Experimentally, Ba2ScTaO6 (Fm-3m) has a band gap of 4.66 eV (powder, diffuse reflectance). PBEsol predicts that Ba2ScTaO6 in P4/mmm, #123 has a calculated smallest direct gap of 1.154 eV. N12 predicts that SrCu2GeS4 in P3221 (+4.5% uniaxial strain along [11-20]) has a calculated smallest direct gap of 1.348 eV. GW (G0W0@PBEsol) predicts that Mg2Ti2Ir2InAl in P-4m2, #115 (-1% biaxial strain in the (001) plane) has a calculated smallest direct gap of 1.286 eV and a median photon energy of the optical transitions of 2.913 eV. B3PW91 predicts that La2TaNbO8 in P-1, #2 (on the lattice of Lu2TaNbO8) has a calculated smallest direct gap of 5.599 eV.